Computed values

wurtzite ZnS (P6_3mc, hexagonal); PBE+D3(BJ); V/N 19 Å³ per atom; vs experiment: volume = 19.81 Å³/atom (diffraction)
Pb3SnO4 (Pm), +2% biaxial strain in the (001) plane; DFT (LDA); V/N 18 Å³ per atom
wurtzite GaN (P6_3mc, hexagonal), under 3 GPa; DFT (r2SCAN); V/N 11 Å³ per atom; vs experiment: GaN (P63mc) at ambient pressure: volume = 11.52 Å³/atom (diffraction)
ordered Mg0.5Zn0.5O (P4mm, tetragonal); MACE-MPA-0 (machine-learned potential); V/N 10 Å³ per atom
ordered AlSb0.25P0.75 (P-43m, cubic); GFN1-xTB (tight binding); V/N 22 Å³ per atom
KLaTi2O6 (Amm2, orthorhombic); PET-OMAD-S (machine-learned potential); V/N 12 Å³ per atom
In2Al4AsPSb4 (P3m1, trigonal); SevenNet-0 (machine-learned potential); V/N 29 Å³ per atom
AlBAs2 (I2_12_12_1, orthorhombic), uniaxial strain ∥ [001]: -1%; DFT (PBEsol); V/N 18 Å³ per atom
cubic perovskite PbZrO3, initialized in Pm-3m symmetry; MACE-MPA-0 (machine-learned potential); V/N 15 Å³ per atom; vs experiment: PbZrO3 (Pbam): volume = 14.25 Å³/atom (300 K, diffraction)
In6Sb5N (P31m), -2.4% biaxial strain in the (0001) plane; PET-OMAD-S (machine-learned potential); V/N 29 Å³ per atom
hcp Co, +1.2% biaxial strain parallel to (0001); DFT (PBEsol); V/N 11 Å³ per atom; vs experiment: unstrained Co (P63/mmc): volume = 11.07 Å³/atom (diffraction)
LiAuCl2 (R-3m), at 9 GPa; revPBE+D3; V/N 16 Å³ per atom
AlB3N4 (Imm2, orthorhombic); PBE+D3(BJ); V/N 10 Å³ per atom
NiO (R-3m, rhombohedral), -1.5% biaxial strain parallel to (0001); rigid-ion Morse (force field); V/N 9 Å³ per atom; vs experiment: unstrained NiO (Fm-3m): volume = 9.08 Å³/atom (diffraction)
NaBiO3 (R3c, rhombohedral), starting from the monoclinic Cc structure; DFT (LDA); V/N 13 Å³ per atom; vs experiment: NaBiO3 (R-3): volume = 14.30 Å³/atom (diffraction)
LaB2 (P6/mmm, hexagonal), +1.5% biaxial strain parallel to (11-20); DFT (PBEsol); V/N 14 Å³ per atom
ordered ZnS0.5Se0.5 (P3m1, trigonal); Stillinger-Weber (force field); V/N 21 Å³ per atom
ReO3-type WO3, -0.8% biaxial strain parallel to (110); WC; V/N 14 Å³ per atom; vs experiment: unstrained WO3 (P21/c): volume = 13.22 Å³/atom (diffraction)
W2Mo (P-3m1, trigonal), -0.75% biaxial strain parallel to (0001); PET-MAD-S 1.6 (machine-learned potential); V/N 16 Å³ per atom
Rh2S3 (R-3c, rhombohedral), under 1.5 GPa; DFT (r2SCAN); V/N 16 Å³ per atom; vs experiment: Rh2S3 (Pbcn) at ambient pressure: volume = 15.54 Å³/atom (diffraction)
Ru7Ag3 (P-6m2); DFT (PBEsol); V/N 14 Å³ per atom
CuCd2Zn5O8 (P3m1, trigonal); DFT (PBEsol); V/N 13 Å³ per atom
OsTcO6 (P4/mmm, tetragonal), under 16 GPa; PET-MAD-S 1.6 (machine-learned potential); V/N 12 Å³ per atom
TeMoO6 (P4/mmm, tetragonal), under 7.5 GPa; SevenNet-l3i5 (machine-learned potential); V/N 14 Å³ per atom